Within Tersoff (force field), GeSi2 (space group Cm) (-1% uniaxial strain along [100]) is found to have a volume of 20.7 Å³ per atom.
Within r²SCAN, MoO6W (space group Imma) (at 4 GPa) is found to have a volume of 13.7 Å³ per atom.
Within PBE+U, As3Fe2O10 (space group P2_1/m) is found to have a volume of 13.7 Å³ per atom.
Within r²SCAN, GeSi3Sn4 (space group Pmm2) (+1.2% biaxial strain in the (010) plane) is found to have a volume of 28.0 Å³ per atom.
Within MACE-MPA-0+D3(BJ) (machine-learned potential), MoSe2Te2W (space group P-6m2) (+1.2% biaxial strain in the (0001) plane) is found to have a volume of 22.8 Å³ per atom.
Mo2ReS8W (space group P3m1) (-1% biaxial strain in the (0001) plane) was studied in PBE+D3(BJ), where its volume equals 16.9 Å³ per atom.
N5Nb8 (space group Cmmm) was studied in PET-OMat-S (machine-learned potential), where its volume equals 13.0 Å³ per atom.
Within GGA-PBEsol, C6Si5Sn (space group P31m) is found to have a volume of 11.1 Å³ per atom.
Zr3S5Se (space group P3m1) was studied in PBE+D3(BJ) (remark: doubtful), where its volume equals 22.2 Å³ per atom.
Within GGA-PBEsol, In3Al3N5P (space group P3m1) (-0.75% biaxial strain in the (0001) plane) is found to have a volume of 14.2 Å³ per atom.
Ti3NbSi4 (space group Pmmm) was studied in GGA-PBE, where its volume equals 15.1 Å³ per atom.
Within SevenNet-0 (machine-learned potential), GaInO6Sc2 (space group R3) is found to have a volume of 11.8 Å³ per atom.
Within rev-vdW-DF2, BiS3Sb (space group Immm) (remark: doubtful: it relaxed to a cell whose proportions differ from the given one's by over 8%) is found to have a volume of 24.3 Å³ per atom.
Within GGA-PBEsol, BaCaHf2O6 (space group P4/mmm) is found to have a volume of 14.0 Å³ per atom.
Within Stillinger-Weber (force field), SeTeZn2 (space group Cm) is found to have a volume of 25.6 Å³ per atom.
ZrCoGe2Si2 (space group R3m) was studied in GGA-PBE, where its volume equals 16.6 Å³ per atom.
Experiment gives unstrained BaZrO3 (Pm-3m) a volume of 14.73 Å³/atom (diffraction). Within rigid-ion Morse (force field), cubic BaZrO3 (space group Pm-3m) (-1.5% biaxial strain in the (001) plane) is found to have a volume of 14.4 Å³ per atom.
Si5Sn7 (space group P3m1) was studied in PET-OMAD-S (machine-learned potential), where its volume equals 28.1 Å³ per atom.
NbO4Ti (space group P-4m2) (at 6 GPa) was studied in MACE-MPA-0 (machine-learned potential), where its volume equals 10.4 Å³ per atom.
Ag2Ga (space group P-62m) was studied in rev-vdW-DF2, where its volume equals 17.1 Å³ per atom.
C2HfZr (space group R-3m) (-1% biaxial strain in the (0001) plane) was studied in GGA-PBEsol, where its volume equals 12.3 Å³ per atom.
Within optB88-vdW, C5Sn (space group P3m1) is found to have a volume of 8.9 Å³ per atom.
Within DFT-LDA, SeSnTe3W (space group P3m1) (at 1 GPa) is found to have a volume of 25.5 Å³ per atom.
Si3Sn (space group P-3m1) (-0.5% biaxial strain in the (10-10) plane) was studied in GGA-PBEsol, where its volume equals 23.1 Å³ per atom.